Calculated properties

- Sn₃PdRh₂La₂ [Amm2], under biaxial strain of -1% in the (001) plane: SevenNet-l3i5 (machine-learned potential) E_strain 0.801 meV/atom, average in-plane stress (tensile positive) -0.554 GPa
- Sn₂NbTiAs₂ [P4mm]: rev-vdW-DF2 (remark: doubtful: it includes the strain energy of another functional's geometry) formation energy from the elements -0.21 eV atom⁻¹
- C46H44N6Se2 [P-1]: r2SCAN+D3(BJ) (remark: without LO-TO splitting) maximum zone-center phonon frequency (no LO-TO splitting) 3251 1/cm
- Zn₂HgTe₃ [Cm], Imm2 ordering: PET-OMat-S (machine-learned potential) V/N 31.8 Å³/atom
- V₂TiSrO₈ [P3̄m1], under biaxial strain of +2.4% in the (112̄0) plane: HSE06 computed band gap 3.74 eV
- InAlIr₂O₈ [P1̄]: r²SCAN formation energy from the elements -1.52 eV atom⁻¹
- SnTa₂O₆ [C2/c], under biaxial strain of -3% in the (010) plane: r²SCAN directionally averaged hole effective mass (harmonic mean) 1.015 mₑ, E_strain 15.82 meV/atom, average in-plane stress (tensile positive) -6.662 GPa
- BiBaPO₆ [P312]: mBJ m_e* 0.73 mₑ
- ZnHg₃Se₄ [Amm2], under biaxial strain of +1% in the (100) plane: HSE06 computed min. direct gap 0.228 eV
- Hf2InN [R-3m], -1% uniaxial strain along [11-20]: WC (remark: doubtful) mean Fermi speed 4.630 10⁵ m/s
- C₄₆H₅₄Si₂ [P1̄]: GW (G₀W₀@r2SCAN) computed band gap 2.58 eV
- NbO₂ [P6̄m2]: rev-vdW-DF2 N(E) within ~0.4 eV of E_F 0.613 states/eV per atom
- Pt₂USi₂ [I4/mmm]: MACE-MPA-0 (machine-learned potential) formation energy from the elements -0.72 eV atom⁻¹
- Zn₂SiO₄ [I4̄2d], under an applied pressure of 2.5 GPa: DD-r2SCANH computed band gap 6.22 eV; vs expt.: Zn2SiO4 (willemite, R-3) at ambient pressure: band gap = 5.4 eV
- Na2Hg2CaBi2 [R-3m], +2% biaxial strain in the (0001) plane: PBEsol+D3(BJ) N(E) within ~0.2 eV of E_F 0.337 states/eV per atom
- MgNiGa [I4mm], on the lattice of MgPdGa: LDA N(E) within ~0.2 eV of E_F 0.423 states/eV per atom, mean Fermi speed 6.125 10⁵ m/s
- Ac₄SiGeI₄ [P2/m], under biaxial strain of +1.2% in the (001) plane: rev-vdW-DF2 cell parameter a 8.101 angstrom, unit cell dimension b 4.686 angstrom, unit cell dimension c 11.19 angstrom, theoretical density 6.106 g/cc, average nearest-neighbor distance ⟨d_NN⟩ 3.284 angstrom, shortest Ac–X distance (X in the first shell) 3.195 angstrom
- C₉H₇As₃ [P1̄], under an applied pressure of 4 GPa: r2SCAN+D3(BJ) V/N 10.7 Å³/atom
- Al₂Mn [P4/mmm]: optPBE-vdW N(E) within ~0.2 eV of E_F 0.526 states/eV per atom, mean Fermi speed 3.978 10⁵ m/s, electron spin polarization in an energy window around E_F -12.21 %, modulus of rigidity (Hill average) 70.97 GPa, modulus of elasticity (Hill average) 171.6 GPa, stiffness matrix element C11 222.0 GPa
- SnNi₃Y₂Ge₄ [P4̄m2], using the Y₂Ni₃AlGe₄ cell parameters: vdW-DF-cx N(E) within ~0.2 eV of E_F 0.315 states/eV per atom
- Rh₅VNb₄ [P4/mmm], under biaxial strain of -0.75% in the (001) plane: GGA-PBEsol V/N 14.8 Å³/atom
- BiCd₂AcO₆ [R3], -3.6% biaxial (0001) strain at constant perpendicular cell length: GGA-PBEsol E_strain 42.64 meV/atom, average in-plane stress (tensile positive) -13.08 GPa
- C₂H₂N₄O₁₂ [P2₁/c]: r²SCAN computed band gap 4.52 eV
- Ni₃Co [I4/mmm]: PET-OMat-S (machine-learned potential) bulk modulus B 192 GPa
- Ta4ZrTe10 [R3m]: r2SCAN+rVV10 theoretical density 8.261 g/cc, average nearest-neighbor distance ⟨d_NN⟩ 2.817 angstrom, cell parameter a 3.733 angstrom, unit cell dimension c 104.5 angstrom, mean Zr-site bond distance (CN = 6) 2.876 angstrom
- GeIBr₂ [C2/m], under an applied pressure of 3 GPa: HSE06+D3 m_e* 0.65 mₑ
- TiCu3 [Pm-3m]: HSE03 largest single-site spin moment (m_max) 1.464 μB
- NbAs₂ [C2/m], initialized in the C2 phase: PET-OMat-S (machine-learned potential) bulk modulus B 110 GPa
- C3HClS3 [P21/c]: GW (G₀W₀@HSE06) computed min. direct gap 4.293 eV
- Nb8Au [I4/mmm], +1% biaxial strain in the (001) plane: HSE06 computed band gap 0.00 eV
- SnMn₃ [Fm3̄m], uniaxially strained by -1.5% along [001]: HSE06 (remark: not the ground state) N(E) within ~0.2 eV of E_F 0.546 states/eV per atom, electron spin polarization in an energy window around E_F -69.03 %, largest single-site spin moment (m_max) 4.315 μB; vs expt.: unstrained SnMn3 (hexagonal, AB-stacked breathing kagome, P63/mmc): ordered moment = 3 μB (for Mn, neutron diffraction)
- NbSrNO₂ [P4mm]: r²SCAN bulk modulus B 94 GPa